## RuLaCa2Sr (P4/mmm)
r²SCAN+rVV10 results
electronic DOS in a window of about ±0.2 eV centered on the Fermi energy: 0.827 states/eV per atom

## CoNi2Pd (R-3m)
PBEsol results
electronic DOS in a window of about ±0.2 eV centered on the Fermi energy: 1.169 states/eV per atom
average band velocity magnitude at EF: 3.160 10⁵ m/s
spin polarisation near the Fermi level: -68.92 %
Voigt–Reuss–Hill shear modulus: 97.74 GPa
E_Hill: 255.4 GPa
second-order elastic constant C11: 382.6 GPa

## Sc4N3 (Pm-3m)
r²SCAN results
electronic DOS in a window of about ±0.2 eV centered on the Fermi energy: 0.495 states/eV per atom

## Al3Ag (P2/c)
PBEsol results
electronic DOS in a window of about ±0.2 eV centered on the Fermi energy: 0.339 states/eV per atom

## BiPdDy (F-43m)
LDA results
remark: not the ground state
electronic DOS in a window of about ±0.2 eV centered on the Fermi energy: 2.727 states/eV per atom
average band velocity magnitude at EF: 0.305 10⁵ m/s
spin polarisation near the Fermi level: -95.60 %
largest single-site spin moment (m_max): 5.040 Bohr magnetons

## RhFeBaP2 (I-4m2)
PBEsol results
electronic DOS in a window of about ±0.2 eV centered on the Fermi energy: 0.443 states/eV per atom

## Al3Ru4Mo (P4/mmm)
r²SCAN results
electronic DOS in a window of about ±0.2 eV centered on the Fermi energy: 0.340 states/eV per atom

## Ti6SiAs (Pm-3)
r²SCAN-L results
electronic DOS in a window of about ±0.2 eV centered on the Fermi energy: 1.488 states/eV per atom

## AlGa3Ca2 (Cm)
PBEsol results
electronic DOS in a window of about ±0.2 eV centered on the Fermi energy: 0.351 states/eV per atom
Voigt–Reuss–Hill shear modulus: 36.88 GPa
E_Hill: 90.55 GPa
ν_VRH: 0.228
isotropic aggregate VP: 4.987 km s⁻¹
transverse wave speed cT in a polycrystalline solid: 2.961 km s⁻¹

## CuPdBa2 (R3m)
r²SCAN results
electronic DOS in a window of about ±0.2 eV centered on the Fermi energy: 0.841 states/eV per atom
average band velocity magnitude at EF: 3.569 10⁵ m/s
polarization-averaged intraband plasma energy: 3.434 eV
in-plane Drude plasma frequency: 3.579 eV
Drude plasma energy ħω_p along the c axis: 3.124 eV
orientation-averaged ρλ product: 18.30 10⁻¹⁶ Ω m²

## Al3Co (Cmcm), using the AgAl3 cell parameters
LDA results
electronic DOS in a window of about ±0.2 eV centered on the Fermi energy: 0.531 states/eV per atom

## Zn3K6O (C2/m), using the K6Hg3O cell parameters
HSE06 results
electronic DOS in a window of about ±0.2 eV centered on the Fermi energy: 0.364 states/eV per atom

## SnSc3O (Pm-3m)
HSE06 results
electronic DOS in a window of about ±0.2 eV centered on the Fermi energy: 0.803 states/eV per atom

## AlGa2Ni3 (P-3m1)
SCAN+rVV10 results
electronic DOS in a window of about ±0.2 eV centered on the Fermi energy: 0.413 states/eV per atom

## MoWTa2C2 (Pm)
v2-sregTM results
electronic DOS in a window of about ±0.2 eV centered on the Fermi energy: 0.420 states/eV per atom

## BaCaZn2Sn2 (P-3m1)
AM05 results
remark: doubtful: it relaxed to a cell whose proportions differ from the given one's by over 8%
electronic DOS in a window of about ±0.2 eV centered on the Fermi energy: 0.220 states/eV per atom

## cubic ReO3 (Pm-3m)
vdW-DF results
electronic DOS in a window of about ±0.2 eV centered on the Fermi energy: 0.230 states/eV per atom
average band velocity magnitude at EF: 8.386 10⁵ m/s
polarization-averaged intraband plasma energy: 5.562 eV
orientation-averaged ρλ product: 13.33 10⁻¹⁶ Ω m²
lab value: plasma energy = 5.5 eV (by Drude analysis of optical data, on a bulk sample)

## Ni2Nb3Ta (Amm2), (100) in-plane biaxial strain of -1.6%
r²SCAN+SOC results
electronic DOS in a window of about ±0.2 eV centered on the Fermi energy: 0.807 states/eV per atom
E_strained − E_unstrained: 3.860 meV/atom
avg. in-plane stress (+ = tension): -2.228 GPa

## V4C3 (Cmmm)
vdW-DF2 results
electronic DOS in a window of about ±0.2 eV centered on the Fermi energy: 0.612 states/eV per atom

## HgNbI4 (C2/m)
HISS results
electronic DOS in a window of about ±0.2 eV centered on the Fermi energy: 0.147 states/eV per atom

## Ti6Ge2Si (P-62m)
PBEsol results
electronic DOS in a window of about ±0.2 eV centered on the Fermi energy: 0.549 states/eV per atom
Voigt–Reuss–Hill shear modulus: 82.57 GPa
E_Hill: 208.1 GPa
second-order elastic constant C11: 264.2 GPa
second-order elastic constant C12: 90.57 GPa
second-order elastic constant C13: 102.0 GPa

## LaZr2Zn (P4/mmm)
r²SCAN+D3(BJ)-ATM results
electronic DOS in a window of about ±0.2 eV centered on the Fermi energy: 0.632 states/eV per atom
average band velocity magnitude at EF: 3.567 10⁵ m/s

## Ru3TiTa (Cmcm)
PBEsol results
electronic DOS in a window of about ±0.2 eV centered on the Fermi energy: 0.489 states/eV per atom
Voigt–Reuss–Hill shear modulus: 103.4 GPa
E_Hill: 273.1 GPa
ν_VRH: 0.320
isotropic aggregate VP: 5.711 km s⁻¹
transverse wave speed cT in a polycrystalline solid: 2.937 km s⁻¹

## AuLa2 (Fm-3m)
PBEsol results
electronic DOS in a window of about ±0.2 eV centered on the Fermi energy: 1.923 states/eV per atom
second-order elastic constant C11: 69.13 GPa
second-order elastic constant C12: 44.81 GPa
second-order elastic constant C44: -10.06 GPa
polarization-averaged intraband plasma energy: 4.591 eV
orientation-averaged ρλ product: 8.917 10⁻¹⁶ Ω m²